Calculated properties

When tetragonal ScCoC2 [P4/nmm, no. 129] is calculated with r2SCAN, Reuss's bound at 300 K, the Reuss bulk modulus K_R at 300 K (r2SCAN) is 206.6 GPa.

We ran r2SCAN, Reuss's bound at 300 K on hexagonal MgCu3 [P6_3/mmc, no. 194] and found that its Reuss bulk modulus K_R at 300 K (r2SCAN) is 98.5 GPa.

We ran r2SCAN, Reuss's bound at 300 K on cubic Fe2CoGa [F-43m, no. 216] and found that its Reuss bulk modulus K_R at 300 K (r2SCAN) is 158.1 GPa.

We ran r2SCAN, Reuss's bound at 300 K on orthorhombic Ni3ZnAlGe5 [Immm, no. 71] and found that its Reuss bulk modulus K_R at 300 K (r2SCAN) is 112.4 GPa.

We ran r2SCAN, Reuss's bound at 300 K on orthorhombic Hf2NbAl [Cmcm, no. 63] and found that its Reuss bulk modulus K_R at 300 K (r2SCAN) is 123.2 GPa.

We ran r2SCAN, Reuss's bound at 300 K on trigonal Os11IrSi12 [P3, no. 143] and found that its Reuss bulk modulus K_R at 300 K (r2SCAN) is 206.1 GPa.

When orthorhombic Lu2Cu2O5 [Pna2_1, no. 33] is calculated with r2SCAN, Reuss's bound at 300 K, the Reuss bulk modulus K_R at 300 K (r2SCAN) is 136.7 GPa.

We ran r2SCAN, Reuss's bound at 300 K on rhombohedral B12O15N2 [R32, no. 155] and found that its Reuss bulk modulus K_R at 300 K (r2SCAN) is 8.2 GPa.

We ran r2SCAN+rVV10, Reuss's bound at 300 K on tetragonal Cu4Mn13Al11Te32 [P-4, no. 81] and found that its Reuss bulk modulus K_R at 300 K (r2SCAN) is 39.3 GPa.

When rhombohedral HfTa3O6 [R-3, no. 148] is calculated with r2SCAN, Reuss's bound at 300 K, the Reuss bulk modulus K_R at 300 K (r2SCAN) is 154.5 GPa.

When orthorhombic ZrSnO4 [Pmmm, no. 47] is calculated with r2SCAN, Reuss's bound at 300 K, the Reuss bulk modulus K_R at 300 K (r2SCAN) is 198.9 GPa.

We ran r2SCAN, Reuss's bound at 300 K on cubic ScVCrGa [F-43m, no. 216] and found that its Reuss bulk modulus K_R at 300 K (r2SCAN) is 85.5 GPa.

Experiment gives Cu3Sn (Pmmn) a bulk modulus of 113.8 GPa (ultrasonic pulse-echo). We ran r2SCAN, Reuss's bound at 300 K on Cu3Ti-type Cu3Sn and found that its Reuss bulk modulus K_R at 300 K (r2SCAN) is 111.9 GPa.

We ran r2SCAN, Reuss's bound at 300 K on orthorhombic LiTi2N3 [Cmcm, no. 63] and found that its Reuss bulk modulus K_R at 300 K (r2SCAN) is 131.0 GPa.

When monoclinic terbium orthoborate [C2/c, no. 15] is calculated with r2SCAN, Reuss's bound at 300 K, the Reuss bulk modulus K_R at 300 K (r2SCAN) is 170.7 GPa.

Experimentally, AlB2 (P6/mmm) has a bulk modulus of 170 GPa. When AlB2 [P6/mmm] is calculated with r2SCAN, Reuss's bound at 300 K, the Reuss bulk modulus K_R at 300 K (r2SCAN) is 175.8 GPa.

We ran r2SCAN, Reuss's bound at 300 K on Mg2Ni4SnSb [P4/mmm] and found that its Reuss bulk modulus K_R at 300 K (r2SCAN) is 119.0 GPa.

When lanthanum hafnate pyrochlore is calculated with r2SCAN, Reuss's bound at 300 K, the Reuss bulk modulus K_R at 300 K (r2SCAN) is 168.9 GPa.

When rhombohedral BeGa2O4 [R-3, no. 148] is calculated with r2SCAN, Reuss's bound at 300 K, the Reuss bulk modulus K_R at 300 K (r2SCAN) is 156.0 GPa.

In experiments on GdAlO3 (Pnma), the bulk modulus is 203 GPa (perovskite, isotropic aggregate). We ran r2SCAN, Reuss's bound at 300 K on orthorhombic gadolinium aluminate and found that its Reuss bulk modulus K_R at 300 K (r2SCAN) is 194.3 GPa.

When triclinic K4ZnSeS2 [P-1, no. 2] is calculated with r2SCAN, Reuss's bound at 300 K, the Reuss bulk modulus K_R at 300 K (r2SCAN) is 17.2 GPa.

We ran r2SCAN, Reuss's bound at 300 K on trigonal Ca4Ta2O9 [P-3c1, no. 165] and found that its Reuss bulk modulus K_R at 300 K (r2SCAN) is 121.1 GPa.

We ran r2SCAN, Reuss's bound at 300 K on rhombohedral yttrium oxyfluoride [R-3m, no. 166] and found that its Reuss bulk modulus K_R at 300 K (r2SCAN) is 137.9 GPa.

We ran r2SCAN, Reuss's bound at 300 K on tetragonal Sc2WO6 [P4_2/mnm, no. 136] and found that its Reuss bulk modulus K_R at 300 K (r2SCAN) is 192.9 GPa.